CdCaTe2 (P4/mmm); HISS; electronic density of states near the Fermi level (within about 0.2 eV) 0.163 states/eV per atom; Fermi-surface average of v_F 3.493 10⁵ m/s; G_VRH 24.88 GPa; Hill Young's modulus E_H 63.30 GPa; elastic stiffness c11 79.29 GPa; elastic stiffness c12 33.74 GPa
AlB2-type chromium diboride (No. 191), +0.75% (11-20) biaxial strain; HSE06; electronic density of states near the Fermi level (within about 0.2 eV) 0.173 states/eV per atom; DOS spin polarization near E_F 5.24 %; highest spin moment of any atom 2.499 μ_B; strain energy per atom 1.492 meV atom⁻¹; direction-averaged in-plane stress σ_ip (positive for tension) 4.264 GPa; vs observed: unstrained CrB2 (hexagonal C32 (AlB2-type), P6/mmm): ordered moment = 0.5 μB (single crystal, for Cr, neutron scattering)